We ran DFT-LDA on alpha-tin monoxide (P4/nmm) and found that its V/N is 16.7 A^3/atom. Experiment gives SnO (P4/nmm) a volume of 17.46 Å³/atom (diffraction). When a NiRuSi4(101) slab (P4/mmm) (12.7 Å slab) is calculated with GGA-PBEsol, the average DOS within approximately ±0.2 eV of the Fermi level is 0.312 states/eV per atom. We ran GGA-PBEsol on a (10-10)-cut slab of aluminum nitride (approx. thickness 8 Å, B instead of the outermost Al) and found that its mean NN distance is 1.689 Å, its distance between the outermost atomic planes is 5.626 Å and its substituent–host NN distance in the slab is 1.388 Å. We ran MACE-MPA-0 (machine-learned potential) on Ge3Si5C5Sn3 (Pm) and found that its incompressibility is 105 GPa. We ran DFT-LDA on a chalcopyrite-type LiPN2(110) slab (9.7 Å slab) and found that its EA is 3.52 eV. When a PtRh(11-20) slab (R-3m) (5.5 Å slab) is calculated with GGA-PBE, the mean NN distance is 2.631 Å, the distance between the top and bottom atomic planes of the slab is 4.003 Å and the min. internuclear distance is 2.621 Å. We ran r²SCAN on FeB-type YNi (Pnma) (remark: doubtful: it includes the strain energy of another functional's geometry) and found that its enthalpy of formation is -0.40 eV/atom. When YSbO4 (P2/c) is calculated with PW91, the directionally averaged hole effective mass (harmonic mean) is 2.659 m_0. We ran GGA-PBE on Al2YLaO6 (R32) (remark: doubtful) and found that its directionally averaged hole effective mass (harmonic mean) is 1.010 m_0. When a 2D sheet of Sn2Ge2P2IBr is calculated with HSEsol (remark: doubtful: it includes the strain energy of another functional's geometry), the mixing enthalpy ΔH_mix with respect to SnGePI and SnGePBr in the same 2D structure is 1.277 meV per atom. We ran DFT-LDA on a 2D sheet of indium monotelluride (P63/mmc) (1-layer) and found that its directionally averaged hole effective mass (harmonic mean) is 3.233 m_0. When a 2D sheet of Si3H (P-3m1) (1-layer) is calculated with rev-vdW-DF2, the calculated bandgap energy is 0.89 eV. When Ga4SeS3 (P3m1) is calculated with PBE+D3(BJ), the lattice constant a is 3.634 Å and the unit-cell parameter c is 15.54 Å. When neutral interstitial gallium (Ga_i) in ordered In0.2Ga0.8N (I-4) (30-atom cell, μi = μi(pure element)) is calculated with DFT-LDA (remark: doubtful: it includes the strain energy of another functional's geometry), the formation energy is 7.03 eV. We ran GGA-PBE on a VTa2C3(001) slab (Immm) (18.6 Å slab) and found that its mean NN distance is 2.146 Å, its distance between the top and bottom atomic planes of the slab is 17.01 Å and its min. internuclear distance is 2.068 Å. We ran GGA-PBEsol on an ordered NbAs0.5P0.5(010) slab (Imm2) (5.2 Å slab) and found that its work function Φ is 4.56 eV. When Hf4C3N (R-3m) is calculated with SevenNet-l3i5 (machine-learned potential), the enthalpy of formation is -1.25 eV/atom. We ran PBE+D4 on a sheet of SbGaSe2Te (R3m) (2 layers) and found that its cleavage energy is 0.49 J/m2. We ran DFT-LDA on a (100) film of SrSi (about 9 Å thick, with Ca for the outermost Sr) and found that its work function Φ is 3.60 eV. We ran PET-OMat-S+D3(BJ) (machine-learned potential) on Ga2In4TeSe5 (Cm) and found that its enthalpy of formation is -0.45 eV/atom. We ran GGA-PBEsol on an ordered Hf0.5Zr0.5(11-20) slab (P-6m2) (7.9 Å slab) and found that its surface formation energy is 1.93 J/m2. We ran MS2 on HfNbO4 (Pc) (remark: doubtful: the average over energy may be far from the value at the Fermi level itself, and can even change the other way) and found that its average DOS within approximately ±0.4 eV of the Fermi level is 0.394 states/eV per atom. When a neutral gallium vacancy defect (Vac_Ga) (3-fold site) in Ga2CS (P3m1) ((0001) biaxial strain ε = +2% (indexed on the ordered crystal's axes), 36 atoms per cell) is calculated with GGA-PBE (remark: doubtful), the total spin magnetic moment of the cell is 0.500 μB and the largest local spin magnetic moment μ_spin is 0.043 μB. We ran r²SCAN on niobium incorporated on the hafnium sublattice (Nb_Hf) (next to 2 S, 2 Se and 2 Te) in a sheet of Hf2SSe2Te (with 8.33% niobium) and found that its average DOS within approximately ±0.4 eV of the Fermi level is 0.248 states/eV per atom. We ran r²SCAN on a (001)-cut slab of lithium nitride hydride (approx. thickness 10 Å, Ag instead of the outermost Li) and found that its ionisation energy is 4.77 eV. We ran GGA-PBE on B3As2Sb (Cm) and found that its lattice constant a is 6.096 Å, its b-axis lattice constant is 10.56 Å and its unit-cell parameter c is 6.096 Å. When the (110) surface of half-Heusler TiPtGe (F-43m) (8.3 Å film) is calculated with PET-OMAD-S (machine-learned potential), the surface formation energy is 2.01 J/m2. When Al4Sc4InYN10 (P-1) is calculated with GGA-PBE, the directionally averaged hole effective mass (harmonic mean) is 0.419 m_0 and the alloy formation enthalpy from the C2/m parent compounds YSc2Al2N5 and InSc2Al2N5 is -2.262 meV per atom. We ran GGA-PBEsol on a (100) film of HfO2 (about 10 Å thick) and found that its EA is 2.88 eV. When a sheet of BN (P-6m2) (5 layers) is calculated with r²SCAN+rVV10, the EA is 1.12 eV. Experimentally, BN (cubic, F-43m) has an electron affinity of -0.3 eV. We ran GGA-PBEsol on the (010) surface of W2MoSi6 (Fmmm) (7.9 Å film) and found that its average DOS within approximately ±0.2 eV of the Fermi level is 0.604 states/eV per atom. We ran GGA-PBE on an In2YN3(10-10) slab (P-3m1) (11.8 Å slab) and found that its surface formation energy is 2.15 J/m2.